DFT results

monoclinic ZrO2 [P21/c]
functional: rigid-ion Morse (force field)
volume: 12 Å³ per atom
expt.: volume 11.72 Å³/atom (diffraction)

Al₅As₈Ga₃ [Cm]
functional: DFT-r2SCAN
volume: 23 Å³ per atom

Cu₂HfSi₄Zr [P4mm]
functional: DFT-PBE
volume: 15 Å³ per atom

AlAs₂Ga [Pmc2₁]
functional: DFT-PBEsol
volume: 23 Å³ per atom